Bi3S3O2 (I4/mmm): calculated and measured properties

Lattice constant a: calculated: rev-vdW-DF2 3.958 Å; rVV10 3.998 Å; r2SCAN+D3(BJ) 3.933 Å; HSE06+D3 3.916 Å | expt.: 3.967 Å (diffraction)
Volume: calculated: HSE06+D3(BJ) 19.78 Å³/atom; SevenNet-0+D3(BJ) (machine-learned potential) 20.54 Å³/atom; PET-OMat-S+D3(BJ) (machine-learned potential) 20.44 Å³/atom; r2SCAN+D3(BJ)-ATM 20.59 Å³/atom; rVV10 21.57 Å³/atom; rev-vdW-DF2 20.84 Å³/atom; MACE-MPA-0+D3(BJ) (machine-learned potential) 20.28 Å³/atom; DFT (LDA) 20.06 Å³/atom; r2SCAN+D3(BJ) 20.51 Å³/atom; PET-OMAD-S+D3(BJ) (machine-learned potential) 19.59 Å³/atom; HSE06+D3 20.4 Å³/atom; HSEsol 20.07 Å³/atom; DFT (r2SCAN) 20.88 Å³/atom; r2SCAN+rVV10 20.54 Å³/atom | expt.: 20.31 Å³/atom (diffraction)
Lattice constant c: calculated: rVV10 43.19 Å; rev-vdW-DF2 42.56 Å; r2SCAN+D3(BJ) 42.43 Å; HSE06+D3 42.58 Å | expt.: 41.285 Å (diffraction)